[MACE-MPA-0 (machine-learned potential)] monoclinic ScB3O6 (C2) (remark: without LO-TO splitting): maximum zone-center phonon frequency (no LO-TO splitting) = 1412 cm-1
[DFT (PBE)] monoclinic FeCo2NiB4 (Pm), 4 GPa: maximum spin magnetic moment on a single atom = 0.045 Bohr magnetons
[DFT (PBEsol)] hexagonal Ru2Si (P63/mmc), 16 GPa: average volume per atom = 12.3 A^3/atom
[PET-OMat-S (machine-learned potential)] B2 MnNi (Pm-3m), (110)-plane biaxial strain: +1.2% (remark: not the ground state): average volume per atom = 12.5 A^3/atom [experimental value: unstrained MnNi (Pm-3m): volume = 13.23 Å³/atom (diffraction)]
[WC] hexagonal KCaCO3F (P-6m2), (0001)-plane biaxial strain: -3.6%, cell clamped out of plane: strain energy per atom = 18.91 meV atom⁻¹, avg. in-plane stress (+ = tension) = -6.627 GPa
[DFT (PBEsol)] tetragonal MgAg2GeTe4 (I-4): length of lattice vector a = 6.302 Å, unit-cell edge length c = 12.45 Å, volumetric mass density = 5.529 g/cm^3, average distance from each atom to its closest neighbor = 2.670 Å, shortest Ge–X distance (X in the first shell) = 2.621 Å, longest Ge–X distance (X = first-shell neighbor) = 2.621 Å
[MACE-MPA-0+D3(BJ) (machine-learned potential)] tetragonal Na4Cl3Br (I4/mmm): bulk modulus = 24 GPa
[DFT (PBEsol)] clinoenstatite (MgSiO3) (P21/c), +1.2% uniaxial strain along [100]: longest O–X distance (X = first-shell neighbor) = 1.692 Å, mean transverse strain ε_trans = -0.383 %